## alpha-cristobalite SiO2 (P41212)
r²SCAN+rVV10 results
shear elastic modulus: 42 GPa
E: 71 GPa
observed: shear modulus = 39.1 GPa (single crystal, Brillouin scattering), Young's modulus = 65.17 GPa (α-cristobalite, 298 K, isotropic aggregate average from single-crystal elastic constants)

## Rb2SiS3 (001) surface (C2/m)
DFT (r2SCAN) results
E_surf: 0.21 J/m²

## Cs2AgIn3F12 (R-3m)
r²SCAN+rVV10 results
net magnetization: 0.00 μB per atom

## Ag2CdSiO4 (I-4)
hybrid DFT (HSE06) results
n-type Fermi surface complexity factor Nv*K* from HSE06: 1
HSE06 electron effective mass along the lightest direction: 0.34 m0
HSE06 electron effective mass along the heaviest direction: 0.37 m0
assured electron Fermi-surface complexity factor Nv*K* at the HSE06 level: 1
assured electron DOS mass mde calculated with the HSE06 hybrid functional: 0.35 m0

## Zr3PdGa3 (C2/m)
DFT (r2SCAN) results
formation enthalpy: -0.73 eV per atom

## SmNiIr (Imma)
DFT (r2SCAN) results
shear elastic modulus: 58 GPa
E: 156 GPa

## CaGd4O7 (C2/m)
DFT (r2SCAN) results
net magnetization: 0.00 μB per atom

## AgCd2AlS4 (I-42m)
DD-r²SCANH with spin-orbit coupling results
calculated electronic band gap: 3.00 eV